When Fe2YbO4 (R-3m) is calculated with PBEsol, the length of lattice vector a is 3.404 angstrom and the unit-cell parameter c is 24.932 angstrom. In experiments on Fe2YbO4 (R-3m), a = 3.44, c = 25.2 Å (298 K, powder x-ray diffraction).
We ran HSE06+D3 on NbInSr2O6 (P21/c) and found that its length of lattice vector a is 5.671 angstrom, its lattice parameter b is 5.710 angstrom, its unit-cell parameter c is 9.840 angstrom and its β is 125.27 deg. In the lab, NbInSr2O6 (P21/c) shows a = 5.735, b = 5.742 Å (neutron powder diffraction, on the paper's own axes).
We ran PBE on defect chalcopyrite ZnGa2Se4 (I-4) and found that its length of lattice vector a is 5.635 angstrom and its unit-cell parameter c is 11.076 angstrom. When it is measured, a = 5.496, c = 10.99 Å (thiogallate).
We ran LAK on MnGeP2 (I-42d) and found that its length of lattice vector a is 5.664 angstrom and its unit-cell parameter c is 10.801 angstrom.
We ran HSEsol on cubic CoSe2 (Pa-3) and found that its length of lattice vector a is 5.835 angstrom. As measured, it has a = 5.859 Å.
We ran HSEsol on beta1-Ni3Si and found that its length of lattice vector a is 3.431 angstrom. Experimentally, Ni3Si (Pm-3m) has a = 3.5 Å (L1_2).
When tetragonal InTlSe2 (I4/mcm) is calculated with rev-vdW-DF2, the length of lattice vector a is 8.086 angstrom and the unit-cell parameter c is 6.909 angstrom. In the lab, InTlSe2 (I4/mcm) shows a = 8.064, c = 6.833 Å (diffraction).
We ran vdW-DF2 on Ir2EuSi2 (I4/mmm) and found that its length of lattice vector a is 4.234 angstrom and its unit-cell parameter c is 10.452 angstrom. In the lab, it shows a = 4.066, c = 10.022 Å (10 K, synchrotron powder diffraction).
When PtTe (R-3m) is calculated with r²SCAN, the length of lattice vector a is 3.979 angstrom and the unit-cell parameter c is 20.671 angstrom. As measured, it has a = 3.958, c = 19.819 Å (295 K, powder X-ray diffraction).
When full-Heusler MnCo2Ge is calculated with optB86b-vdW, the length of lattice vector a is 5.689 angstrom. As measured, MnCo2Ge (Fm-3m) has a = 5.74 Å (L2_1 Heusler).
When MnBr2 (P-3m1) is calculated with PBE, the length of lattice vector a is 3.875 angstrom and the unit-cell parameter c is 7.242 angstrom. When MnBr2 (P-3m1) is measured, a = 3.868 Å (CdI2 type).
We ran r2SCAN-L on orthorhombic Ru2Si3 and found that its length of lattice vector a is 11.136 angstrom, its lattice parameter b is 8.985 angstrom and its unit-cell parameter c is 5.563 angstrom. As measured, it has a = 10.991, b = 8.905, c = 5.495 Å (diffraction, on the paper's own axes).
When Au2Ti (I4/mmm) is calculated with vdW-DF2, the length of lattice vector a is 3.573 angstrom and the unit-cell parameter c is 8.918 angstrom. When it is measured, a = 3.419, c = 8.514 Å (C11b).
When SmK3As2S8 (C2/c) is calculated with HSEsol, the length of lattice vector a is 10.336 angstrom, the lattice parameter b is 18.930 angstrom, the unit-cell parameter c is 8.885 angstrom and the β is 117.50 deg.
We ran rVV10 on PdCs2Se8 (I41/acd) and found that its length of lattice vector a is 15.110 angstrom and its unit-cell parameter c is 12.939 angstrom.
We ran PBEsol on CuV2S4 (Fd-3m) and found that its length of lattice vector a is 9.657 angstrom. As measured, CuV2S4 (Fd-3m) has a = 9.804 Å (spinel).
We ran LAK on α-spodumene (AlLiSi2O6) and found that its length of lattice vector a is 9.505 angstrom, its lattice parameter b is 8.413 angstrom, its unit-cell parameter c is 5.229 angstrom and its β is 110.43 deg. Experimentally, it has a = 9.466, b = 8.394, c = 5.22 Å (295 K, synchrotron powder XRD, on the paper's own axes).
We ran LAK on CsYTe3O8 (R-3) and found that its length of lattice vector a is 7.399 angstrom and its unit-cell parameter c is 29.455 angstrom. In the lab, CsYTe3O8 (R-3) shows a = 7.377, c = 28.933 Å (298 K, diffraction).
When rock-salt PbSe (Fm-3m) is calculated with vdW-DF-cx, the length of lattice vector a is 6.115 angstrom. As measured, it has a = 6.097 Å (rock salt, 1.2 K, neutron powder diffraction).
When SrNa2GeS4 (R3c) is calculated with HSE06, the length of lattice vector a is 23.770 angstrom and the unit-cell parameter c is 6.962 angstrom. As measured, it has a = 23.543, c = 6.946 Å (296 K, diffraction).
We ran r2SCAN+rVV10 on K2S (Fm-3m) and found that its length of lattice vector a is 7.358 angstrom. In experiments on it, a = 7.35 Å (CaF2 type).
When antifluorite Li2Te is calculated with optB88-vdW, the length of lattice vector a is 6.506 angstrom. As measured, it has a = 6.517 Å (antifluorite).
When α-P4S3 (Pnma) is calculated with revPBE+D3, the length of lattice vector a is 9.993 angstrom, the lattice parameter b is 9.135 angstrom and the unit-cell parameter c is 13.058 angstrom. Experimentally, it has a = 10.456, b = 9.548, c = 13.625 Å (diffraction, on the paper's own axes).
When SrN2O6 (Pa-3) is calculated with SCAN, the length of lattice vector a is 7.721 angstrom. Experiment gives it a = 7.781 Å (293 K, diffraction).
We ran BLYP on RbH2PO4 (I-42d) and found that its length of lattice vector a is 7.796 angstrom and its unit-cell parameter c is 7.486 angstrom. Experiment gives RbH2PO4 (I-42d) a = 7.58, c = 7.28 Å (H2_2 (KH2PO4 type)).
When Gd2CuO4 (I4/mmm) is calculated with r2SCANh, the length of lattice vector a is 3.878 angstrom and the unit-cell parameter c is 11.839 angstrom. Experiment gives it a = 3.892, c = 11.878 Å (diffraction).
We ran vdW-DF-cx on SiS2-type BeCl2 and found that its length of lattice vector a is 5.297 angstrom, its lattice parameter b is 10.008 angstrom and its unit-cell parameter c is 5.230 angstrom. As measured, it has a = 5.285, b = 9.807, c = 5.227 Å (diffraction, on the paper's own axes).
When SnZnLi2Se4 (Pc) is calculated with rVV10, the length of lattice vector a is 6.808 angstrom, the lattice parameter b is 7.142 angstrom, the unit-cell parameter c is 10.789 angstrom and the β is 129.07 deg. In experiments on it, a = 6.685, b = 7.03 Å (single crystal, 296 K, single-crystal X-ray diffraction, on the paper's own axes).
When PtLa (Cmcm) is calculated with r2SCAN+D3, the length of lattice vector a is 3.960 angstrom, the lattice parameter b is 11.101 angstrom and the unit-cell parameter c is 4.520 angstrom. In experiments on it, a = 3.974, b = 11.037, c = 4.558 Å (on the paper's own axes).
When pyrochlore Zr2Nd2O7 is calculated with B3LYP, the length of lattice vector a is 10.783 angstrom. Experiment gives Zr2Nd2O7 (Fd-3m) a = 10.678 Å (pyrochlore).
When In3La (Pm-3m) is calculated with optB86b-vdW, the length of lattice vector a is 4.746 angstrom. In the lab, it shows a = 4.732 Å.
We ran PBE on inverse spinel TiFe2O4 (Imma) and found that its length of lattice vector a is 5.865 angstrom, its lattice parameter b is 6.025 angstrom and its unit-cell parameter c is 8.570 angstrom.